In2AlP2As (space group Cm) (at 2 GPa) was studied in SevenNet-0+D3(BJ) (machine-learned potential), where its cell volume per atom equals 24 Å³ per atom.
Within MS-B86bl, AuCd5 (space group P-62m) is found to have a cell volume per atom of 20 Å³ per atom.
hexagonal TiGe (space group P63/mmc) was studied in rSCAN, where its cell volume per atom equals 17 Å³ per atom.
V2Ni2PtPd (space group Pmm2) (-1% biaxial strain in the (100) plane) was studied in OFR2, where its cell volume per atom equals 12 Å³ per atom.
Within GGA-PBEsol, monoclinic SrTaP2O8 (space group C2/m) (under biaxial strain of -1% in the (001) plane) is found to have a cell volume per atom of 13 Å³ per atom.
Within rSCAN, cubic NbCoPb (space group F-43m) is found to have a cell volume per atom of 18 Å³ per atom.
Within r²SCAN+D3(BJ), monoclinic LuHTeSe (space group Pm) is found to have a cell volume per atom of 26 Å³ per atom.
Within r²SCAN+D4, CsNaPH (space group P3m1) (at 1 GPa) is found to have a cell volume per atom of 26 Å³ per atom.
Within GGA-PBEsol, InSb is found to have a cell volume per atom of 35 Å³ per atom. Experiment gives InSb (F-43m) a volume of 34.12 Å³/atom (diffraction).
orthorhombic Rb3ClI2 (space group Immm) was studied in MACE-MPA-0 (machine-learned potential), where its cell volume per atom equals 46 Å³ per atom.
Within rVV10, monoclinic BiSAt (space group P21/m) (under uniaxial strain of +1.5% in the [100] direction) is found to have a cell volume per atom of 37 Å³ per atom.
Within GGA-PBEsol, rhombohedral Zr2RuAl3 (space group R-3m) is found to have a cell volume per atom of 17 Å³ per atom.
Within r²SCAN, Mg3CuGa2Al3 (space group P-62m) is found to have a cell volume per atom of 17 Å³ per atom.
Within HISS, orthorhombic PbZn3Se3Te (space group Pmm2) is found to have a cell volume per atom of 28 Å³ per atom.
Within GGA-PBEsol, monoclinic La4NiPt3Si4 (space group C2) (at 1.5 GPa) is found to have a cell volume per atom of 21 Å³ per atom.
Within HSE06, orthorhombic Cs2Ag2HfSe4 (space group C222) is found to have a cell volume per atom of 33 Å³ per atom.
tetragonal TiZn2Sb (space group P4/mmm) was studied in HISS, where its cell volume per atom equals 17 Å³ per atom.
rhombohedral Y2PTe (space group R-3m) was studied in HSE06, where its cell volume per atom equals 26 Å³ per atom.
tetragonal Cs2YbCl4 (space group I4/mmm) (under biaxial strain of -0.75% in the (001) plane) was studied in GGA-PBEsol (remark: doubtful), where its cell volume per atom equals 33 Å³ per atom.
tetragonal Pb2Cl5F (space group I4mm) was studied in vdW-DF (remark: doubtful: it relaxed to a cell whose proportions differ from the given one's by over 8%), where its cell volume per atom equals 38 Å³ per atom.
Within GGA-PBEsol, wolframite-type ScTaO4 (under biaxial strain of +1.5% in the (010) plane) is found to have a cell volume per atom of 12 Å³ per atom.
cubic Sc4As3Se (space group Pm-3m) was studied in optB86b-vdW, where its cell volume per atom equals 20 Å³ per atom.
Within HSEsol, rhombohedral Al5P2As2Sb (space group R3m) is found to have a cell volume per atom of 23 Å³ per atom.
Within GAM, Ba2PSbO6 (space group Fm-3m) is found to have a cell volume per atom of 14 Å³ per atom.
Within HSE06, tetragonal Mg3PtZn2 (space group P4/mmm) is found to have a cell volume per atom of 17 Å³ per atom.
cubic Nb3Ru (space group Fm-3m) was studied in AM05, where its cell volume per atom equals 16 Å³ per atom.
tetragonal NiCu2Pt (space group P4/mmm) was studied in optB86b-vdW, where its cell volume per atom equals 12 Å³ per atom.
tetragonal Ta2V2WMn (space group P4mm) was studied in PET-OMat-S (machine-learned potential), where its cell volume per atom equals 15 Å³ per atom.
tetragonal Cs5AgO2Te (space group P4/mmm) was studied in r²SCAN+D4, where its cell volume per atom equals 39 Å³ per atom.
Within HISS, tetragonal MnZn3Te4 (space group P-42m) is found to have a cell volume per atom of 30 Å³ per atom.
Within CHGNet 0.3.0 (machine-learned potential), monoclinic TaAu5 (space group C2/m) (under biaxial strain of -1.5% in the (001) plane) (remark: doubtful: it relaxed to a cell whose proportions differ from the given one's by over 8%) is found to have a cell volume per atom of 18 Å³ per atom.
La6LuScO2 (space group Fm-3m) (+0.5% biaxial strain in the (001) plane) was studied in r²SCAN+D3(BJ), where its cell volume per atom equals 27 Å³ per atom.